hcp Cd
functional: vdW-DF-C09
lowest Γ-point phonon frequency excluding acoustic modes (imaginary reported as negative): 46.69 cm-1

wurtzite ZnO, +1.2% (0001) biaxial strain
functional: PET-MAD-S 1.6 (machine-learned potential)
mean phonon thermal conductivity κ_ph at a temperature of 300 K: 53.09 W/(m K)
basal-plane (⊥ c) lattice thermal conductivity at room temperature: 49.83 W/(m K)
lattice contribution to the c-axis thermal conductivity at room temperature: 59.60 W/(m K)
mean phonon thermal conductivity κ_ph at room temperature, excluding phonon-isotope scattering: 59.06 W/(m K)
measured: unstrained ZnO (P63mc): thermal conductivity = 54 W/(m K) (single crystal, along c, 300 K); unstrained ZnO (wurtzite, P63mc): thermal conductivity = 0.54 W/(cm K) (300 K), thermal conductivity = 60 W/(m K) (in the basal plane)

YB6 in Pm-3m, +1.5% biaxial strain in the (001) plane
functional: PBE
density of electronic states g(E) within roughly 0.2 eV on either side of the Fermi level: 0.127 states/eV per atom

half-Heusler LiZnAs in F-43m
functional: WC
calculated minimum direct band gap: 0.561 eV
measured: band gap = 1.51 eV (300 K, optical absorption edge)

HfCl₂ in Fm-3m
functional: SevenNet-l3i5 (machine-learned potential)
volume per atom: 20.7 A^3/atom

2H-SnS₂ in P-3m1, -0.5% (0001) biaxial strain
functional: PBEsol+D3(BJ)
calculated minimum direct band gap: 1.619 eV
measured: unstrained SnS2 (P-3m1): smallest direct gap = 2.88 eV (optical measurement)

HgZn₂SeTe₂ in I-4m2
functional: PET-OMat-S+D3(BJ) (machine-learned potential)
remark: without LO-TO splitting
highest-frequency Γ mode without LO–TO splitting: 192 cm-1

B1 RbI
functional: PBEsol
Poisson's ratio (Hill): 0.294
longitudinal acoustic velocity (polycrystalline average): 2.236 km/s
polycrystalline shear wave velocity: 1.208 km/s
Debye temperature from elastic wave velocities: 110.0 K
measured: Poisson's ratio = 0.298 (rock salt, 300 K, Hill average of measured single-crystal constants, ultrasonic pulse), longitudinal speed of sound = 2.25 km/s (at 298 K), transverse speed of sound = 1.16 km/s (B1, polycrystal), Debye temperature = 107.8 K (NaCl structure, 0 K, from elastic constants, low-temperature limit)